Computed values

r²SCAN+rVV10 predicts that Rb4CdP2 (R-3m) has a magnetic moment of 0.00 μ_B/atom.

r2SCAN predicts that Ba2 O7 Sb2 (Cmcm, No. 63) has a modulus of elasticity in shear of 55 GPa and an E of 142 GPa.

r2SCAN gives In5 Ni3 Y2 (Cmc21, No. 36) a volume of 19.7 A^3/atom.

r²SCAN+rVV10 predicts that Cu1 Ga1 Ge1 S4 (I-4, No. 82) has a formation energy per atom of -0.58 eV/atom.

r2SCAN gives a (001)-oriented surface of Ag1 F4 O1 V1 (P21/c, No. 14) a surface energy of 0.19 J/m2.

r2SCAN gives a (110)-oriented surface of As1 Cu1 Ge1 Hf1 (P4/nmm, No. 129) an electron work function of 4.27 eV.

r2SCAN predicts that Ba4 O18 Sb3 Sr2 Y3 (P1, No. 1) has a volume of 14.7 A^3/atom.

r2SCAN predicts that Ba1 F4 Mg1 (Cmc21, No. 36) has a bulk elastic modulus of 61 GPa. In the lab, Ba1 F4 Mg1 (Cmc21) shows a bulk modulus of 60.65 GPa (orthorhombic, 293 K, adiabatic, Hill average of single-crystal constants, ultrasonic pulse).

r2SCAN predicts that Bi17 Cr1 O36 Y6 (P1, No. 1) has a bulk elastic modulus of 52 GPa.

r²SCAN+rVV10 predicts that the (101) surface of ScAsTe (Pnma) has a depth of the conduction band minimum below the vacuum level in semilocal DFT of 4.03 eV and a semilocal ionization energy of 4.31 eV.

r2SCAN gives the (110) surface of Cd2V2O7 (C2/m) a depth of the conduction band minimum below the vacuum level in semilocal DFT of 4.49 eV and a semilocal ionization energy of 7.34 eV.

r2SCAN gives a (105)-oriented surface of Sc1 Si2 (I41/amd, No. 141) an electron work function of 4.30 eV.

RPBE gives a (103)-oriented surface of MoSi2-type Zr2Pd (slab: large) an adsorption energy of atomic hydrogen at the GGA-RPBE level of -0.994 eV.

r2SCAN gives rutile WO2 a magnetic moment of 0.00 μ_B/atom.

an optimally tuned hybrid with spin-orbit coupling predicts that orthorhombic Sr2Si has a calculated energy gap of 0.72 eV.

r²SCAN+rVV10 predicts that Cu1 In3 Sb2 Te2 (Cm, No. 8) has a bulk elastic modulus of 47 GPa.

r²SCAN+rVV10 predicts that Co1 Er2 Ge6 (Amm2, No. 38) (remark: 4f moments left out) has a magnetic moment of 0.00 μ_B/atom.

r2SCAN predicts that B1 Na1 O2 (R-3c, No. 167) has a formation energy per atom of -2.44 eV/atom. In the lab, it shows a formation enthalpy of -977 kJ/mol, or -2.531 eV/atom (298 K).

HSE06 gives O4 Pb1 Sr2 (Pbam, No. 55) a calculated min. direct gap of 2.95 eV, a calculated density of 6.81 g/cm³ and a formation energy ΔEcp relative to the most competing phases of -36 meV per atom. As measured, it has an optical gap of 1.75 eV (roughly, at room temperature, by diffuse reflectance, on a powder).

G₀W₀@r²SCAN predicts that Hg1 Rb2 Sn1 Te4 (I-42m, No. 121) (start: r²SCAN) has a smallest vertical quasi-particle gap at the G₀W₀ level with an r²SCAN reference of 1.89 eV and a r2SCAN-based G0W0 direct–fundamental gap difference of 0.27 eV.

r2SCAN predicts that a (11-20)-oriented surface of B8 Nb7 Ru6 (P6/m, No. 175) has a surface energy of 3.16 J/m2.

r2SCAN predicts that a neutral S vacancy (V_S) in olivine Lu2ZnS4 has a change in net spin moment caused by a single vacancy of 0.00 μ_B.

r²SCAN+rVV10 predicts that a (110)-oriented surface of Cu2 Ga1 In1 Te4 (I-4, No. 82) has a surface energy of 0.48 J/m2.

PBEsol predicts that CaTi63 (Fmm2) has a modulus of elasticity in shear of 44 GPa and an E of 118 GPa.